1. h-boron nitride: r2SCAN+rVV10 average volume per atom 8.8 Å3/atom; vs measured: volume 9.04 Å³/atom (diffraction)
2. LiCa6Ni3O12 in C2: r²SCAN average volume per atom 11.1 Å3/atom
3. MoCu3 in P-1: r²SCAN average volume per atom 12.6 Å3/atom
4. LiAg3Se2 in P-3m1: r2SCAN+D4 average volume per atom 20.3 Å3/atom